Calculated properties

With r2SCAN, we obtain for TaW5 [C2/m, monoclinic] a lattice constant a of 10.09 angstrom, a lattice constant b of 3.186 angstrom, a unit cell dimension c of 6.374 angstrom, a calculated density of 18.81 g/cm3, a nearest-neighbor distance averaged over all atoms of 2.743 angstrom and a lattice angle β of the conventional cell of 108.5 °.
With LDA, we obtain for cotunnite-type calcium hydride a calculated energy band gap of 2.8 eV.
With MACE-MPA-0 (machine-learned potential), we obtain for Cd2HgSe2Te [P3m1, trigonal] (remark: without LO-TO splitting) a maximum zone-center phonon frequency (no LO-TO splitting) of 168 cm-1.
Calculations on Fe3Ge [Pm-3m, cubic] (biaxially strained by +3% in the (001) plane) with vdW-DF2 yield a net magnetization of 1.7 μB/atom. In experiments on unstrained Fe3Ge (Pm-3m), the net moment is 1.65 μB/atom (by magnetisation measurements).
With r2SCAN, we obtain for Ga7As6Sb [R3m, rhombohedral] (biaxially strained by +2% in the (0001) plane) an ε_⊥ (normal to the (0001) plane) of -0.822 %.
Calculations on inverse Heusler Mn2CoAl [F-43m] (+1.8% shear strain between [110] and [001]) with LDA (remark: doubtful) yield a maximum atom-resolved spin moment of 2.183 μ_B.
With PBEsol, we obtain for Ni6Ag2Sn4BiSb [P1, triclinic] a volume of 17 Å³/atom.
With PET-MAD-S 1.6 (machine-learned potential), we obtain for Mg3Au4Al [I4/mmm, tetragonal] a Voigt–Reuss–Hill shear modulus of 28.64 GPa, an E_Hill of 77.90 GPa, a C11 of 148.2 GPa, a C12 of 46.67 GPa, a C13 of 84.22 GPa and a C33 of 107.5 GPa.
With PBEsol, we obtain for 4H-Ge [P63/mmc] a reflectance at 589 nm of 49.50 %, an optical constant n at 589 nm of 4.913, an extinction coefficient k at 589 nm of 1.987, an optical constant n at 193 nm of 0.796 and an extinction coefficient k at 193 nm of 2.551. Measurements on Ge (Fd-3m) find a refractive index of 4.02 (at 400 nm).
With r2SCAN, we obtain for La3AsOS2 [C2/m, monoclinic] a volume of 25 Å³/atom.
With r2SCAN+rVV10, we obtain for TaS2 [Pa-3] a calculated energy band gap of 0.0 eV.
With r2SCAN+D3(BJ), we obtain for TaW2S6 [Cm, monoclinic] a volume of 18 Å³/atom.
With WC, we obtain for PdGaBr6 [P-1, triclinic] a DOS within ~0.2 eV of E_F of 0.622 states/eV per atom.
With HSE06, we obtain for Sr2FeMoO6 [I4/m] (remark: doubtful) a net magnetization of 0.4 μB/atom. In the lab, Sr2FeMoO6 (I4/m) shows a saturation moment per atom of 0.35 μB (double perovskite, bulk, reduced by Fe/Mo anti-site disorder).
With HSE06, we obtain for MgZnSi [P63/mmc, hexagonal] a heat of formation of 0.0 eV/atom.
With WC, we obtain for Pb2ScBiSn2O9 [Cmmm, orthorhombic] a calculated energy band gap of 1.9 eV.